First-principles data

crystal  space group  system  functional  remark  result  observed
GeHfO₃  R3m, #160  (112̄0) surface, film thickness 8.6 Å  sX-LDA  -  computed Eg (direct) 3.661 eV  -
CsAuSe₃  C2/c, #15  (001) surface, film thickness 10.6 Å  r²SCAN  -  computed Eg (direct) 1.849 eV  -
Li₆UO₆ (hexalithium uranate)  R3̄m, #166  (101̄1) surface, film thickness 10.3 Å  HISS+SOC  -  computed Eg (direct) 4.787 eV  -
PbS₂ (lead(IV) sulfide)  Pnnm, #58  -  HISS  -  computed Eg (direct) 1.946 eV  -
Cd₅SSe₂Te₂  Cm, #8  -  HSE06  -  computed Eg (direct) 1.308 eV  -
Fr₂KAlCl₆  Fm3̄m, #225  (110) surface, film thickness 7.5 Å  N12-SX  -  computed Eg (direct) 5.196 eV  -
ullmannite-type IrBiTe  -  (001) surface, film thickness 16.3 Å  HSE12  -  computed Eg (direct) 0.980 eV  -
CdSn₃Se₄  R3̄m, #166  (101̄0) surface, film thickness 4.8 Å  r²SCAN  -  computed Eg (direct) 0.669 eV  -
Sn₂SSe₃  R3̄m, #166  -  HSE06+D3  -  computed Eg (direct) 1.313 eV  -
Zn₆S₅Se  P31m, #157  -  HSE06  -  computed Eg (direct) 3.140 eV  -
TiCo₂NiSi₂  Pmn2₁, #31  (100) surface, film thickness 3.6 Å  HISS  -  computed Eg (direct) 0.259 eV  -
Tl2SeBr6  I4/m  -  HSE06  -  computed Eg (direct) 2.929 eV  -
Sb₂STe₂  P2/m, #10  sheet, 3L  HSE06+D3  -  computed Eg (direct) 0.585 eV  -
HgHI  P1  sheet, 1 layer  HSE06+D3  -  computed Eg (direct) 2.548 eV  -
LaTeO4F  C2/m  (010) surface, 7.6 Å film  HSE06  -  computed Eg (direct) 5.106 eV  -
K2NaScF6  -  (100) film, about 12 Å thick  HISS  -  computed Eg (direct) 7.896 eV  -
Al5P2As2Sb  Cm  (010) surface, 8.0 Å film  GGA-PBEsol  -  computed Eg (direct) 1.207 eV  -
GeSi5  Pmn21  -  r²SCAN  -  computed Eg (direct) 0.838 eV  -
VTe₂H  R3m, #160  sheet, 1-layer  HISS  -  computed Eg (direct) 2.150 eV; harmonic mean of the directional hole effective masses 0.329 m_0  -
K₂NaNbSe₄  I4̄2m, #121  (001) surface, film thickness 10.9 Å  HSE06  -  computed Eg (direct) 2.253 eV  -
LaOAt  P4/nmm, #129  sheet, 1-layer  HSE06+D3  -  computed Eg (direct) 4.447 eV  -
SrNiTeO₆  P312, #149  -  SCAN+rVV10  -  computed Eg (direct) 1.890 eV  -
AgCl (silver chloride)  P4₂/mnm, #136  (110) surface, film thickness 12.5 Å  HISS  doubtful: the cells may differ in a second way, such as a distortion that only some of them made, so their differences needn't come from the stated change  computed Eg (direct) 3.448 eV  bulk AgCl (phase not stated): smallest direct gap = 5.46 eV (4.2 K, exciton peak plus binding energy, optical absorption)
Ba₂AgSbO₆  I4/m, #87  (100) surface, film thickness 11.2 Å  r2SCAN+D4  -  computed Eg (direct) 0.392 eV  -
Mg₂Zn₃S₅  Imm2, #44  (100) surface, film thickness 3.9 Å  HISS  -  computed Eg (direct) 4.711 eV  -
1T-hafnium diselenide  -  sheet, 2L  PBE0@PBE  -  computed Eg (direct) 3.101 eV  bulk HfSe2 (1T, P-3m1): smallest direct gap = 2.02 eV (reflectivity)
Pb₄Cd₂S₃Se₃  C2/m, #12  -  GGA-PBEsol  -  computed Eg (direct) 0.485 eV  -
Ta₂NbO₆  P4₂/mnm, #136  (101) surface, film thickness 8.6 Å  HSE06  -  computed Eg (direct) 0.706 eV  -
ZnPbF6  R-3  -  HSE06  -  computed Eg (direct) 4.191 eV  -
CdZn₃O₄  I4̄2m, #121  (100) surface, film thickness 9.4 Å  HSE06  -  computed Eg (direct) 1.496 eV  CdZn3O4 (alloy, P63mc): band gap = 2.46 eV (film, near-band-edge luminescence)
Rb₂AgCl₇  C2/m, #12  -  HSE06  -  computed Eg (direct) 1.877 eV  -
Ge₂Si₁₀H₃  -  sheet, Cl substitution at the outermost H sites  HSE06  -  computed Eg (direct) 1.702 eV  -